Within DFT (r2SCAN), MoTiN2 (P4/mmm) (remark: without LO-TO splitting) is found to have a highest optical phonon frequency at Γ of 514 cm-1.
Within hybrid DFT (HSE06), ordered SnS0.5Se0.5 (Pmn21) is found to have a theoretical min. direct gap of 1.405 eV.
BiSb (R3m) was studied in SCAN, where its minimum optical phonon frequency ω_min at the Γ point (imaginary modes negative) equals 65.74 cm-1.
ordered Ba0.5Sr0.5ZrO3 (P4/mmm) (at 12 GPa) was studied in rigid-ion Morse (force field), where its V/N equals 13.8 Å³/atom.
Within PET-OMAD-S (machine-learned potential), Cs6OBr4 (R-3c) (ε_biax = -0.8% in the (0001) plane) is found to have a strain energy of 0.365 meV/atom and a half-trace of the in-plane stress tensor (compression negative) of -0.181 GPa.
TaZrSi2 (Pmmm) was studied in DFT (PBEsol), where its electronic DOS in a window of about ±0.2 eV centered on the Fermi energy equals 0.518 states/eV per atom and its mean Fermi velocity ⟨v_F⟩ equals 5.760 10⁵ m/s.
Within DFT-LDA, ordered Zn0.5Cd0.5Te (P-4m2) (ε_biax = +1.2% in the (001) plane) is found to have a cell length a of 4.408 Å, a cell parameter along the c axis of 6.128 Å, a crystallographic density D_x of 6.038 g cm⁻³, a mean nearest-neighbour distance of 2.651 Å, a shortest bond length from Te to its first coordination sphere of 2.617 Å and a longest Te bond length in the first coordination shell of 2.756 Å.
Sr2PH (P4/mmm) was studied in PET-MAD-S 1.6 (machine-learned potential), where its C44 equals 16.03 GPa, its VRH Poisson's ratio equals 0.228, its v_L (polycrystal) equals 4.793 km/s, its speed of sound (shear waves, polycrystal) equals 2.845 km/s and its Debye temperature from elastic constants equals 320.8 K.
Within MACE-MPA-0 (machine-learned potential), Na6GeSe (P-6m2) is found to have a G_H of 6.50 GPa, a Young's modulus (Voigt–Reuss–Hill average) of 16.99 GPa, a C11 of 25.82 GPa, a C12 of 17.51 GPa, a C13 of 4.38 GPa and a C33 of 29.35 GPa.
InPO3 (R3m) was studied in optB88-vdW, where its m_e* equals 0.15 m_0.
L12 NiFe3 was studied in DFT (PBEsol), where its V/N equals 10.5 Å³/atom.
Within DFT (PBEsol), WSnO5 (Pm) is found to have a crystallographic density D_x of 6.650 g cm⁻³, a mean nearest-neighbour distance of 1.898 Å, a cell length a of 3.794 Å, a unit-cell edge length b of 3.778 Å, a cell parameter along the c axis of 6.730 Å and a β angle of the conventional unit cell of 98.00 deg.
Within DFT (r2SCAN), ordered HfSn0.5Ge0.5O4 (Cmmm) (ε_biax = -1.5% in the (010) plane) is found to have a cell length a of 6.529 Å, a unit-cell edge length b of 6.729 Å, a cell parameter along the c axis of 6.152 Å, a crystallographic density D_x of 8.310 g cm⁻³, a mean nearest-neighbour distance of 1.947 Å and a shortest bond length from Hf to its first coordination sphere of 2.025 Å.
Zn4CuMn3 (Cmmm) (under +3.6% shear between [010] and [001]) was studied in PET-OMat-S (machine-learned potential), where its strain energy equals 2.706 meV/atom and its τ equals 1.782 GPa.
SnBaO3 (P63/mmc) was studied in DFT (PBE), where its V/N equals 17.1 Å³/atom. Experimentally, SnBaO3 (Pm-3m) has a volume of 13.87 Å³/atom (diffraction).
Within DFT-LDA, L12 AgCu3 (ε_biax = +1% in the (001) plane) is found to have an electronic DOS in a window of about ±0.2 eV centered on the Fermi energy of 0.279 states/eV per atom.